Calculated properties

Task: estimate the r2SCAN+U result for NbNiO₄ in C2/m, no. 12.
Answer: total magnetic moment per atom 0.17 μ_B/atom

Task: estimate the r²SCAN result for PdF₃ (palladium(II) hexafluoropalladate(IV)) in R3̄, no. 148.
Answer: total magnetic moment per atom 0.25 μ_B/atom
As measured, it has a saturation moment per atom of 0.225 μB (LiSbF6 type, 4.2 K, magnetization vs 1/H).

Q: What does r²SCAN give for TlAu₃Na₂As₂ in R3̄m, no. 166?
A: The total magnetic moment per atom is 0.00 μ_B/atom.

Q: What does r²SCAN give for MgCl₂·H₂O in P2₁, no. 4?
A: The total magnetic moment per atom is 0.00 μ_B/atom.

Q: What does GGA-PBE give for Heusler Ru2NbGa in Fm-3m?
A: The total magnetic moment per atom is 0.00 μ_B/atom.

Q: What does r²SCAN give for Fe₃ThB₂ in P6/mmm, no. 191 (remark: the magnetic order is undecided)?
A: The total magnetic moment per atom is 0.00 μ_B/atom.

Task: estimate the r2SCAN+rVV10 result for HfCs₂Br₄F₂ in I4/mmm, no. 139.
Answer: total magnetic moment per atom 0.00 μ_B/atom

Task: estimate the r²SCAN result for Fe3CoRh4 in Im-3m.
Answer: total magnetic moment per atom 2.04 μ_B/atom

Task: estimate the r²SCAN result for Be₃Ir₂Os₃B in Amm2, no. 38.
Answer: total magnetic moment per atom 0.00 μ_B/atom

Q: What does r2SCAN+rVV10 give for β-plumbous oxide in Pbcm, no. 57?
A: The total magnetic moment per atom is 0.00 μ_B/atom.

Task: estimate the r²SCAN result for double perovskite Sr2CoFeO6 in Fm-3m.
Answer: total magnetic moment per atom 0.70 μ_B/atom
When SrFe0.5Co0.5O3 (alloy, Pm-3m) is measured, the saturation moment per atom is 0.604 μB.

Q: What does r2SCAN+rVV10 give for hexagonal InFeO₃ in P6₃/mmc, no. 194?
A: The total magnetic moment per atom is 0.00 μ_B/atom.

Task: estimate the r²SCAN result for Mn₄GeS₂ in I4/mmm, no. 139.
Answer: total magnetic moment per atom 0.00 μ_B/atom

Q: What does r²SCAN give for Tl₂Rh₃Y in C2/m, no. 12?
A: The total magnetic moment per atom is 0.00 μ_B/atom.

Task: estimate the r²SCAN result for AlBe₄C₂N in P3̄m1, no. 164.
Answer: total magnetic moment per atom 0.00 μ_B/atom

Task: estimate the r2SCAN+rVV10 result for ZnBaSbF in P4/nmm, no. 129.
Answer: total magnetic moment per atom 0.00 μ_B/atom

Task: estimate the r²SCAN result for MgPt in Pm-3m.
Answer: total magnetic moment per atom 0.00 μ_B/atom

Task: estimate the r²SCAN result for SrCO₃ (strontium carbonate) in P2₁/m, no. 11.
Answer: total magnetic moment per atom 0.00 μ_B/atom

Q: What does r²SCAN give for InCuNa₂F₇ in Imma, no. 74?
A: The total magnetic moment per atom is 0.00 μ_B/atom.

Q: What does r2SCAN+U give for ZnCo(SeO3)2 in C2?
A: The total magnetic moment per atom is 0.00 μ_B/atom.

Q: What does GGA-PBE give for LiBaNbSe4 in I-4?
A: The total magnetic moment per atom is 0.00 μ_B/atom.

Q: What does r²SCAN give for Th₆Cs₇Cl₃₁ in R3̄, no. 148?
A: The total magnetic moment per atom is 0.00 μ_B/atom.

Q: What does r²SCAN give for Mn₂LaKO₆ in P4/mmm, no. 123?
A: The total magnetic moment per atom is 0.00 μ_B/atom.

Q: What does rev-vdW-DF2 give for Tl₂CN₂ (thallium cyanamide) in C2/m, no. 12?
A: The total magnetic moment per atom is 0.00 μ_B/atom.